Computed values

When the (001) surface plane of lithium metaaluminate (P4$_{1}$2$_{1}$2) (t$_{film}$ = 4.7 Å) is calculated with PW91 (remark: doubtful: it includes the strain energy of another functional's geometry), the surface energy γ is 1.8 J/m².
When the (100) surface plane of Mg$_{3}$Zn$_{2}$O$_{5}$ (magnesium zinc oxide) (C2/m) (t$_{film}$ = 4.3 Å) is calculated with SevenNet-l3i5 (machine-learned potential), the surface energy γ is 2.2 J/m².
When a two-dimensional crystal of alpha-germanium monoselenide (2-layer) is calculated with r2SCAN+rVV10, the electron affinity is 3.6 eV. In the lab, GeSe (Pnma) shows an electron affinity of 4.27 eV (ionisation energy less the band gap).
We ran PET-OMat-S (machine-learned potential) on BaCaMo$_{2}$O$_{8}$ (barium calcium molybdenum oxide) (I$\bar{4}$) and found that its elastic stiffness c44 is 20.60 GPa, its highest phonon frequency at q = 0 for the cell used in the calculation is 821.1 cm⁻¹, its ν (Hill average) is 0.332, its polycrystalline longitudinal sound velocity is 4.547 km/s, its transverse sound velocity v$_{t}$ of the polycrystalline aggregate is 2.282 km/s and its Debye temperature from elastic constants is 305.9 K.
We ran DFT-PBE on Mo (Im-3m) and found that its compression modulus is 260 GPa. In the lab, Mo (Im-3m) shows a bulk modulus of 272.5 GPa (298 K, isothermal).
We ran PBE+D3(BJ) on a two-dimensional crystal of WMo$_{2}$S$_{6}$ (tungsten molybdenum sulfide) (Cm) (3-layer) (remark: doubtful) and found that its VBM depth below vacuum is 5.1 eV.
We ran PBE+D3(BJ) on a two-dimensional crystal of MoSeTe (P$\bar{3}$m1) (1 layer thick) and found that its mean nearest-neighbour distance is 2.599 angstrom, its z$_{max}$ − z$_{min}$ of the atomic positions is 3.495 angstrom and its unit cell dimension a is 3.393 angstrom.
When CaCd2As2 (P-3m1) is calculated with DFT-PBE, the V/N is 25 Å³ per atom. Experiment gives CaCd2As2 (P-3m1) a volume of 23.99 Å³/atom (diffraction).
When rutile stannic oxide is calculated with DFT-r2SCAN, the calculated largest energy gap near the Fermi level is 1.585 eV and the calculated energy gap between occupied and unoccupied states is 1.585 eV. Experimentally, it has a band gap of 3.8 eV (rutile, powder, UV-vis-NIR diffuse reflectance).
We ran DFT-PBE on the (010) surface plane of GST-225 (Cm) (t$_{film}$ = 9.2 Å) and found that its mean nearest-neighbour distance is 2.814 angstrom, its film thickness (nucleus to nucleus) is 6.767 angstrom and its closest atom–atom distance is 2.707 angstrom.
When a sheet of Bi2OS2 (P4/nmm) (1 layer) is calculated with PBE+D3(BJ), the cleavage energy is 0.7 J/m².
When CdMg$_{4}$SeTe$_{4}$ (R$\bar{3}$m) is calculated with DFT (LDA), the N(E) within ~0.4 eV of E$_{F}$ is 0.154 states/eV per atom.
We ran DFT-PBE on the (001) surface plane of lutetium orthotantalate (P2/c) (t$_{film}$ = 7.9 Å) and found that its VBM depth below vacuum is 6.3 eV.
When a neutral vacant As site (site 2 of 2) in Ga$_{3}$PAs$_{2}$ (P3m1) (+0.5% biaxial strain in the (0001) plane (cubic {111}), 24-atom supercell, referenced to the pure elements) is calculated with DFT-r2SCAN (remark: doubtful: it includes the strain energy of another functional's geometry), the energy of formation is 3.7 eV.
We ran RPBE on Zn-site Au in ZnN$_{2}$O$_{6}$ (Pa$\bar{3}$) (1/4 substitution) and found that its calculated largest energy gap near the Fermi level is 1.554 eV and its calculated energy gap between occupied and unoccupied states is 0.638 eV.
We ran MACE-MPA-0+D3(BJ) (machine-learned potential) on Sn3SiS8 (C2/m) and found that its Hill-averaged shear modulus G$_{H}$ is 24.56 GPa, its isotropic Young's modulus in the Voigt–Reuss–Hill (VRH) scheme is 62.03 GPa and its ν (Hill average) is 0.263.
When Cu-site Mn in Cu-Ni compound Cu$_{3}$Ni (Pm$\bar{3}$m) (dopant: Mn, 8.33%) is calculated with WC, the N(E) within ~0.4 eV of E$_{F}$ is 0.469 states/eV per atom, the spin polarization near the Fermi level is -2.56 %, the total magnetization of the cell is 4.362 μ_B and the largest on-site spin moment is 3.350 μ_B.
When the (10$\bar{1}$0) surface plane of gallium(III) nitride (t$_{film}$ = 11.0 Å) is calculated with WC, the calculated E$_{gap}$ is 1.5 eV. Experiment gives bulk GaN (P63mc) a band gap of 3.39 eV (bulk).
We ran SevenNet-l3i5 (machine-learned potential) on the (11-20) surface of In4GaAs5 (R3m) (6.4 Å film) and found that its surface energy γ is 0.4 J/m².
We ran mBJ on a neutral vacant P site in LaZnPO (P4/nmm) (32-atom supercell, -2.4% in-plane biaxial strain, (001)-oriented in the ordered crystal's frame) and found that its total magnetization of the cell is 1 μ_B and its largest on-site spin moment is 0.059 μ_B.
We ran DFT-HSE06 on a two-dimensional crystal of Sn$_{2}$Pt$_{2}$Se$_{5}$S$_{3}$ (remark: doubtful) and found that its electron affinity is 4.5 eV.
When the (100) surface plane of KAgSb$_{2}$S$_{4}$ (C2) (t$_{film}$ = 17.1 Å) is calculated with DFT-r2SCAN, the electron affinity is 3.6 eV.
We ran DFT-PBE on the (010) surface plane of PtPdSi$_{2}$ (platinum palladium silicide) (P2$_{1}$/m) (t$_{film}$ = 5.4 Å) and found that its N(E) within ~0.2 eV of E$_{F}$ is 0.409 states/eV per atom.
When LaNi2Ge2 (I4/mmm) is calculated with DFT (LDA), the N(E) within ~0.2 eV of E$_{F}$ is 0.795 states/eV per atom.
When ScAlO3 (Cm) is calculated with DFT-PBE (remark: doubtful), the directionally averaged hole effective mass (harmonic mean) is 2.654 mₑ.
When the (100) surface plane of Zr-Ga compound ZrGa$_{3}$ (I4/mmm) (t$_{film}$ = 7.8 Å) is calculated with DFT-PBE, the calculated E$_{gap}$ is 0.0 eV.
We ran rSCAN on the (11$\bar{2}$0) surface plane of CdZnSe$_{2}$ (cadmium zinc selenide) (R3m) (t$_{film}$ = 8.4 Å) and found that its electron affinity is 4.2 eV.
When a two-dimensional crystal of orthorhombic silver difluoride (1 layer thick) is calculated with r2SCAN+D3(BJ), the mean nearest-neighbour distance is 2.087 angstrom, the z$_{max}$ − z$_{min}$ of the atomic positions is 1.821 angstrom, the unit cell dimension a is 3.778 angstrom and the cell length b is 5.935 angstrom.
When the (11$\bar{2}$0) surface plane of FeNiSi$_{4}$ (iron nickel silicide) (R$\bar{3}$m) (t$_{film}$ = 3.8 Å) is calculated with DFT-PBE (remark: doubtful), the WF is 4.6 eV.
When zirconium oxide (P4$_{2}$/nmc) is calculated with vdW-DF-cx, the calculated largest energy gap near the Fermi level is 3.936 eV and the calculated energy gap between occupied and unoccupied states is 3.936 eV. When it is measured, the band gap is 5.8 eV (tetragonal).
When the (010) surface plane of silicon dioxide (Cc) (t$_{film}$ = 8.8 Å) is calculated with DFT-PBE, the mean nearest-neighbour distance is 1.581 angstrom, the film thickness (nucleus to nucleus) is 7.629 angstrom and the closest atom–atom distance is 1.535 angstrom.
When Ti-site In in TiSnSe$_{4}$ (titanium tin selenide) (P$\bar{3}$m1) (1/4 substitution) is calculated with PBE+D3(BJ), the unit cell dimension a is 3.752 angstrom, the c-axis length is 11.62 angstrom, the average nearest-neighbor distance at the 6-coordinate dopant site is 2.741 angstrom and the change in cell volume per atom is 1.840 %.